DFT results

According to PW91, ZrWMo (Imma) has a volume of 19 Å³ per atom.
At the DFT-PBEsol level, K2SrC2O6 (R-3m) shows an elastic constant C33 of 54.08 GPa, an elastic constant C44 of 13.67 GPa, a Poisson's ratio (Hill average) of 0.312, a longitudinal speed of sound in a polycrystal of 5.009 km/s, a transverse speed of sound in a polycrystal of 2.620 km/s and an elastic Debye temperature of 355.6 K.
At the PET-OMat-S (machine-learned potential) level, rhombohedral Bi2Te3 (R-3m) shows a volume of 36 Å³ per atom. In the lab, Bi2Te3 (R-3m) shows a volume of 33.95 Å³/atom (diffraction).
At the PET-OMat-S (machine-learned potential) level, In3Ga4P7 (R3m) shows an elastic constant C44 of 33.93 GPa.
According to PBE+D3, Ga2Al2PSb3 (Pm) (+0.75% biaxial strain in the (001) plane) has a volume of 28 Å³ per atom.
At the DFT-PBEsol level, BaSr2Ti3O9 (Cmmm) (biaxially strained by -1% in the (001) plane) shows a volume of 12 Å³ per atom.
According to DFT-PBE, La4Y2O9 (C2/m) has a lattice constant a of 13.90 Å, a lattice constant b of 3.862 Å, a lattice constant c of 9.036 Å, a density of 6.176 g/cm³, a mean distance to the nearest neighbour of 2.328 Å and a β of the conventional cell of 103.4 °.
According to PET-OMAD-S (machine-learned potential), B2 LaMg (Pm-3m) has a formation energy of -0.1 eV per atom. When it is measured, the formation enthalpy is -24.3 kJ/mol (298 K).
According to DFT-r2SCAN, C (Fd-3m) (under biaxial strain of -1.5% in the (001) plane, other dimensions fixed) has a hole mass (harmonic mean over directions) of 0.316 m_e, an energy relative to the unstrained cell of 10.06 meV/atom and a mean in-plane stress, positive in tension of -19.65 GPa. As measured, C (diamond, Fd-3m) has a hole mass of 1.1 m_e (single crystal, 1e+16 carriers per cm³, 300 K, type IIb, p-type, optical).
According to rSCAN, delta-TaN (Fm-3m) has a density of states within about 0.2 eV of the Fermi level of 0.401 states/eV per atom.
At the DFT-PBE level, MnSnS3 (R3) shows a formation energy of -0.4 eV per atom.
At the CHGNet 0.3.0 (machine-learned potential) level, AlBN2 (P3m1) (ε_[0001] = +2.4%, uniaxial) shows a lowest optical phonon at the zone centre (negative if imaginary) of 103.0 cm⁻¹.
At the DFT-PBEsol level, a two-dimensional crystal of SnPtS4 shows a formation energy of -0.4 eV per atom.
At the DFT-PBEsol level, RbCu4Te3 (P4/mmm) (under biaxial strain of +4.5% in the (001) plane, other dimensions fixed) shows a density of states within about 0.2 eV of the Fermi level of 0.372 states/eV per atom, an energy relative to the unstrained cell of 18.42 meV/atom and a mean in-plane stress, positive in tension of 2.557 GPa.
According to TPSS, ScGe2TaO6 (Fm-3m) (3 GPa) has a volume of 13 Å³ per atom.
At the DFT (LDA) level, ordered InSe0.5S0.5 (R3m) (ε_[0001] = +0.75%, uniaxial) shows a lowest optical phonon at the zone centre (negative if imaginary) of 42.58 cm⁻¹.